Formula  Space group  System  Method  Result  lab value
PbZnTe2  R3m  -  rev-vdW-DF2  conduction-band effective mass 0.38 m0  -
B2 TiRu  No. 221  -  PBE  D(E) averaged from about 0.2 eV below to about 0.2 eV above EF 0.265 states/eV per atom; average Fermi velocity 6.880 10⁵ m/s; direction-averaged Drude plasma frequency 4.988 eV; direction-averaged ρλ 14.39 10⁻¹⁶ Ω m²  -
cubic perovskite PbSnO3  -  -  LDA  K0 177 GPa  -
Cu2InAlO4  P-3m1  +1% biaxial strain in the (10-10) plane  PBEsol  computed band-gap energy 0.6 eV  -
Sn3SiO8  No. 71  -  rigid-ion Morse (force field)  K0 226 GPa  -
BaTiO2S  P4/mmm  -  PBE+U  elastic stiffness constant C13 38.81 GPa; elastic stiffness constant C33 179.6 GPa; elastic stiffness constant C44 52.41 GPa; Poisson's ratio νH in the Hill approximation 0.246; aggregate compressional wave velocity VP 6.398 km/s; vt (polycrystal) 3.711 km/s  -
ScVTe10  -  sheet, +0.8% biaxial strain in its plane  PBE  magnetic moment per atom 0.1 μB/atom  -
ZrSnSe4  No. 115  P = 4 GPa  PBE  cell parameter a 4.571 Å; lattice parameter c 6.960 Å; density ρ 6.003 g cm⁻³; average nearest-neighbor distance 2.656 Å; smallest first-neighbour distance of tin 2.699 Å; d_max from Sn to its first coordination shell 2.699 Å  -
Pb2NbRuO6  No. 123  -  PBE  magnetic moment per atom 0.1 μB/atom  -
In4AlN5  No. 12  (001) biaxial strain, ε = -1%  GFN1-xTB (tight binding)  atomic volume 13 A^3/atom  -
ScYAl2N4  No. 6  same cell size and shape as ScInAl2N4  HSE06  computed minimum direct band gap 3.993 eV  -
1T-PdSe2  No. 164  P = 3 GPa  PW91  atomic volume 20 A^3/atom  PdSe2 (Pbca) at ambient pressure: volume 21.20 Å³/atom (diffraction)
Ca2ZnF6  No. 71  -  PBE+D3(BJ)  formation energy per atom -3.5 eV atom⁻¹  -
B3 AlP  -  same cell size and shape as GaP  PBEsol  GH 45.90 GPa; Young's modulus (Voigt–Reuss–Hill average) 118.2 GPa; elastic stiffness constant C11 133.6 GPa; elastic stiffness constant C12 72.22 GPa; elastic stiffness constant C44 60.13 GPa  -
Mo2SSe3  No. 187  biaxially strained by +1.5% in the (0001) plane, cell otherwise fixed  HSE06@PBE  computed minimum direct band gap 1.318 eV  -
Ti2NbWCo8  Pmm2  +2% biaxial strain in the (010) plane, other dimensions held  PBEsol  D(E) averaged from about 0.4 eV below to about 0.4 eV above EF 1.543 states/eV per atom; electron spin polarization in an energy window around EF -12.48 %; maximum spin magnetic moment on a single atom 0.534 μB; half-trace of the in-plane stress tensor (compression negative) 10.33 GPa  -